| Formula | Space group | Case | Method | Remark | Result | measured |
|---|---|---|---|---|---|---|
| AuInSn₂ | No. 123 | (110) surface, d_slab = 4.8 Å | DFT (PBE) | doubtful: it includes the strain energy of another functional's geometry | E_surf 0.31 J/m^2 | - |
| Ga₃YN₄ | No. 215 | Cd incorporated on the Y sublattice, 1/4 substitution | rVV10 | - | net magnetic moment of the simulation cell (spin only) 0.999 μB; highest spin magnetic moment among all atomic sites 0.117 μB | - |
| In2Si2O7 | C2/m | - | DFT (PBEsol) | - | V/N 12.1 Å^3/atom | volume = 11.89 Å³/atom (300 K, diffraction) |
| ordered Ta₀.₇₅Nb₀.₂₅W | No. 47 | - | r2SCAN meta-GGA | - | D(E) averaged from about 0.4 eV below to about 0.4 eV above EF 0.712 states/eV per atom; E_mix (ref. Ta₃W₅ and Ta₃Nb₅, both Pmmm) -8.560 meV atom⁻¹ | - |
| WO₃ | No. 63 | F incorporated on the O sublattice (next to 2 W), 16.7% F-doped | DFT (PBE) | - | unit cell dimension a 5.402 Å; b 5.402 Å; unit-cell parameter c 7.918 Å; average distance from the dopant site to its 2 nearest neighbors 2.086 Å; ΔV/V (per-atom volumes) 0.434 % | - |
| bcc Fe | - | (111) surface, d_slab = 4.0 Å | DFT (PBEsol) | doubtful | D(E) averaged from about 0.2 eV below to about 0.2 eV above EF 1.218 states/eV per atom | - |
| Ti₂CN | No. 166 | W incorporated on the Ti sublattice (next to 6 N), 6.25% W-doped | r2SCAN meta-GGA | - | D(E) averaged from about 0.4 eV below to about 0.4 eV above EF 0.318 states/eV per atom | - |
| TaWSi4 | Cmmm | - | r2SCAN meta-GGA | - | heat of formation -0.34 eV atom⁻¹ | - |
| TiNbGe2Si2 | C2 | (100) surface, 8.5 Å film | DFT (PBEsol) | - | work function 4.35 eV | - |
| GaN | - | (001) thin film, thickness ≈ 8 Å, Al substituted for the outermost Ga | RPBE | - | valence band maximum below the vacuum level 4.78 eV | - |
| PbCdSeTe | No. 160 | (112̄0) surface, d_slab = 4.3 Å | HSE06 hybrid DFT | - | theoretical minimum vertical band gap 2.829 eV | - |
| ordered Sn₀.₅Ge₀.₅InO₃ | No. 146 | - | SevenNet-0 (machine-learned potential) | - | heat of formation -1.45 eV atom⁻¹ | - |
| TaNbCN | No. 156 | neutral N vacancy (next to 6 Nb), supercell size: 32 atoms, reference: pure elements | DFT (PBEsol) | - | E_f 1.75 eV | - |
| GaS | - | atomically thin sheet | DFT (PBEsol) | - | valence band maximum below the vacuum level 6.32 eV | - |
| SnBi | No. 119 | (100) surface, d_slab = 12.4 Å | DFT (PBEsol) | - | work function 3.98 eV | - |
| HfWO4 | - | (010) film, about 10 Å thick ({110} on the underlying tetragonal axes), with S for the outermost O | DFT (PBEsol) | - | D(E) averaged from about 0.2 eV below to about 0.2 eV above EF 0.584 states/eV per atom | - |
| Hf2Ti2AlN3 | P63/mmc | - | SevenNet-l3i5 (machine-learned potential) | - | G_VRH 89.17 GPa; VRH Young's modulus 230.6 GPa; elastic stiffness c11 308.5 GPa; elastic stiffness c12 131.6 GPa; elastic stiffness c13 119.3 GPa; elastic stiffness c33 315.6 GPa | - |
| PbHfNP | R3m | sheet, 1 layer | PET-MAD-S 1.6 (machine-learned potential) | doubtful: it includes the strain energy of another functional's geometry | heat of formation -0.68 eV atom⁻¹ | - |
| MgAl₂H₈ | - | atomically thin sheet | DFT (PBEsol) | - | electron affinity χ 3.26 eV | - |
| Cs₂Se | No. 62 | (001) surface, d_slab = 10.7 Å | DFT-LDA | - | electron affinity χ 1.50 eV | - |
| TaNbN | P3m1 | - | DFT (PBEsol) | - | heat of formation -0.95 eV atom⁻¹ | - |
| Ag₃Cu₃In₂ | No. 25 | Mg incorporated on the In sublattice (next to 4 Ag, 2 Cu and 6 In), 25% Mg-doped | DFT (PBE) | - | D(E) averaged from about 0.4 eV below to about 0.4 eV above EF 0.276 states/eV per atom | - |
| ordered YTa₀.₅Nb₀.₅O₄ | No. 5 | - | DFT (PBEsol) | - | unit cell dimension a 6.963 Å; b 10.90 Å; unit-cell parameter c 5.046 Å | - |
| As | Cmce | sheet, 3 layers | r2SCAN+rVV10 | - | valence band maximum below the vacuum level 4.55 eV | - |